HSE06+D3(BJ) gives P₂Se (P2₁/m) (-1.5% biaxial strain parallel to (001)) a calculated min. direct gap of 0.876 eV, an energy difference ΔE with respect to the unstrained lattice of 4.840 meV/atom and a direction-averaged in-plane stress σip (positive for tension) of -2.626 GPa. EV93 predicts that Mg₂AgInSe₄ (I4̄2m) (-0.75% biaxial strain parallel to (100)) has a calculated min. direct gap of 1.807 eV. As measured, unstrained YNbO4 (C2/c) has a band gap of 4.1 eV. DD-RSH-CAM+SOC predicts that tetragonal YNbO₄ (I4₁/a) (uniaxial strain ε = -0.75% along [001]) has a calculated min. direct gap of 6.938 eV. hybrid DFT (HSE06) gives In₂Al₂PAs₃ (P3m1) ((101̄0)-plane biaxial strain: +2.4%, cell clamped out of plane) a calculated min. direct gap of 1.112 eV, an energy difference ΔE with respect to the unstrained lattice of 14.21 meV/atom and a direction-averaged in-plane stress σip (positive for tension) of 3.616 GPa. DD-RSH-CAM gives LaPbSbO₆ (P312) (-1% biaxial strain parallel to (112̄0)) a calculated min. direct gap of 5.110 eV. When unstrained GeO2 (rutile, P42/mnm) is measured, the band gap is 4.68 eV (10 K, optical absorption). DFT (PBEsol) gives rutile GeO2 (P42/mnm) (+2.25% shear strain between [001] and [110]) (remark: doubtful: two programs disagree under PBEsol) a calculated min. direct gap of 1.434 eV. r²SCANh gives K₂CaMg₂Te₄ (C2/m) a calculated min. direct gap of 3.054 eV. DFT (r2SCAN) gives LaPtSb (F4̄3m) a calculated min. direct gap of 0.310 eV.